Calculated properties

With LAK, we obtain for TiSnS4 (P2221) a calculated maximum gap around the Fermi energy of 2.035 eV and a calculated E_LUMO − E_HOMO of 2.035 eV.

Calculations on the Si_{Al} defect (next to 1 Al) in Ca5Al4 (C2/m) (1/16 substitution) with GGA-PBEsol yield a density of states within about 0.4 eV of the Fermi energy of 0.734 states/eV per atom.

Calculations on the W_{Cu} defect in Cu2HgSnTe4 (I-42m) (1/8 substitution) with rMS-RPBEl (remark: doubtful: it includes the strain energy of another functional's geometry) yield an energy of substitution of 3.2 eV.

With TASK, we obtain for a neutral Si vacancy (site 6 of 6) in SnGe3Si6 (Cm) (30-atom cell) (remark: doubtful: the moment doesn't fit the electron count, so bands are partly filled on this k-mesh) a net spin magnetisation per cell of 0.667 μ_B and a maximum spin magnetic moment on a single atom of 0.102 μ_B.

With PET-MAD-S 1.6 (machine-learned potential), we obtain for Y2Sc2CSb2 (I4/mmm) a bulk modulus of 73 GPa.

With SevenNet-l3i5+D3(BJ) (machine-learned potential), we obtain for Ba5SrTiO8 (Immm) a G_Hill of 42.53 GPa, a VRH Young's modulus of 107.6 GPa, a Γ-point frequency of the computational cell's topmost phonon branch of 523.7 cm⁻¹, a Hill-averaged Poisson ratio of 0.265, a vL (polycrystal) of 5.019 km s⁻¹ and a vt (polycrystal) of 2.839 km s⁻¹.

With PET-OMat-S (machine-learned potential), we obtain for VW2Si6 (Immm) (remark: without LO-TO splitting) a highest Γ-point phonon frequency of 443 cm⁻¹.

Calculations on Mg4SnSiO8 (P3m1) with evGW@r2SCAN yield a calculated maximum gap around the Fermi energy of 6.405 eV and a calculated E_LUMO − E_HOMO of 6.405 eV.

With GAM, we obtain for the neutral Ge_{Si} defect (site 6 of 6) in ordered Sn0.1875Ge0.4375Si0.375 (Cm) (supercell size: 48 atoms, reference: pure elements) (remark: doubtful: it includes the strain energy of another functional's geometry) an energy of formation of 0.0 eV.

Calculations on Hf2Pt2InSb (I-42d) with PET-OMat-S (machine-learned potential) yield a bulk modulus of 129 GPa.

With PBEsol+D3(BJ), we obtain for a (10-10) slab of strontium telluride (SrTe) (P63/mmc) (thickness t = 8.0 Å) a calculated bandgap of 2.0 eV. When bulk SrTe (Fm-3m) is measured, the smallest direct gap is 3.6 eV (optical spectroscopy).

With DFT-LDA, we obtain for a neutral Se vacancy in Cd5S3Se2 (Immm) (30-atom cell, from the pure elements) (remark: doubtful: it includes the strain energy of another functional's geometry) an energy of formation of 1.7 eV.

Calculations on the neutral F_{i} defect in ordered AgTe0.5S0.5 (Pc) (supercell size: 32 atoms, reference: pure elements) with GGA-PBEsol (remark: doubtful: the cells may differ in a second way, such as a distortion that only some of them made, so their differences needn't come from the stated change) yield an energy of formation of -1.4 eV.

Calculations on D024 TiPd3 (P63/mmc) with r2SCAN+rVV10 yield a density of states within about 0.4 eV of the Fermi energy of 0.437 states/eV per atom.

With r²SCAN, we obtain for Mn substituting for Fe in FePt2Ni (P4mm) (1 in 8) (remark: doubtful: the cells may differ in a second way, such as a distortion that only some of them made, so their differences needn't come from the stated change) a density of states within about 0.4 eV of the Fermi energy of 0.757 states/eV per atom and a net spin magnetisation per cell of 37.66 μ_B.

With GGA-PBEsol, we obtain for RbK4CuSb2 (R-3m) a ΔEf of -0.3 eV atom⁻¹.

Calculations on K substituting for La in LiLa2FeO6 (R-3) (1 in 8) with r²SCAN (remark: not the ground state) yield a unit cell dimension a of 5.444 angstrom, a c lattice constant of 13.13 angstrom, a mean distance between the dopant and its 9 nearest neighbours of 2.754 angstrom and an atomic volume change ΔΩ/Ω0 of 0.202 %.

With mBEEF, we obtain for a (010) slab of Mg4La2PtCu (Amm2) (thickness t = 4.3 Å) a vacuum work function of 2.9 eV.

Calculations on a (010) slab of Rb2CaZn2Se4 (C2/m) (thickness t = 4.1 Å) with GGA-PBEsol yield an electron affinity χ of 2.2 eV.

Calculations on AuIn2SnBi (P3m1) with SevenNet-l3i5 (machine-learned potential) yield a ΔEf of -0.1 eV atom⁻¹.

Calculations on a neutral Cd vacancy (site 1 of 6) in Cd2SeTe (Pmm2) (24-atom cell) with r²SCAN yield a mean outward relaxation of the nearest neighbours around the defect of -0.096 angstrom and a largest host-atom relaxation distance of 0.202 angstrom.

With HSE, we obtain for a (101) slab of Ta4IrCo (P4/mcc) (thickness t = 7.8 Å) a calculated bandgap of 0.0 eV.

With GGA-PBEsol, we obtain for a (100) slab of BaNbRhAs2 (I-4m2) (thickness t = 10.2 Å) a surface energy σ of 1.3 J m⁻².

Calculations on a (110) slab of TiCo2Sn (P4/mmm) (thickness t = 6.5 Å) with DFT-LDA (remark: doubtful: it includes the strain energy of another functional's geometry) yield a surface energy σ of 1.4 J m⁻².